Computed values

## tantalum pentafluoride (TaF5) [I4/m]
r2SCAN+rVV10 results
volume: 13.2 Å³/atom
experimental value: TaF5 (C2/m): volume = 14.23 Å³/atom (diffraction)

## manganese metavanadate (MnV2O6) [I4/mmm]
r2SCAN+U results
calculated density: 1.64 g cm⁻³
formation energy with respect to competing phases: 65 meV per atom